First-principles data

Formula & Space group & System & Method & Volume [Å³ per atom] & measured \\
\hline
MgSe & P4/nmm, no. 129 & - & rev-vdW-DF2 & 24 & - \\
MgCa2Se3 & Cc, no. 9 & - & GGA-PBEsol & 31 & - \\
ordered AlP0.75As0.25 & R-3m, no. 166 & - & PET-OMAD-S (machine-learned potential) & 16 & - \\
Ga4SiGe3P4 & Cm, no. 8 & - & GGA-PBEsol & 21 & - \\
BiKO2 & C2/c, no. 15 & (010) plane strained biaxially by +1% & r²SCAN & 19 & unstrained BiKO2 (C2/c): volume = 18.92 Å³/atom (diffraction) \\
γ-InSe & R3m, no. 160 & (0001) plane strained biaxially by -1.2% & r2SCAN+D3(BJ) & 29 & - \\
MgSr2NSb & P4/mmm, no. 123 & - & PET-OMAD-S (machine-learned potential) & 23 & - \\
GaV2C & R3m, no. 160 & - & r²SCAN & 12 & - \\
NbBiBa2O6 & R-3, no. 148 & (0001) plane strained biaxially by +1% & GGA-PBEsol & 16 & - \\
Ga3Tl3SeS2Te3 & P1, no. 1 & under 3 GPa & r2SCAN+D3(BJ) & 25 & - \\
SnHfO4 & Cmmm, no. 65 & - & GGA-PBEsol & 12 & - \\
GaHg2AgTe4 & I-42m, no. 121 & (001) plane strained biaxially by -1.2% & LDA & 31 & - \\
Bi2InO4Br & P4/mmm, no. 123 & - & MACE-MPA-0 (machine-learned potential) & 17 & - \\
In5PAs2Sb2 & C2/m & - & vdW-DF-cx & 25 & - \\
ordered Sn0.5Si0.5O2 & I-4, no. 82 & under 10 GPa & r²SCAN & 12 & - \\
KO & C2/m & - & HISS & 19 & KO (Cmce): volume = 19.10 Å³/atom (diffraction) \\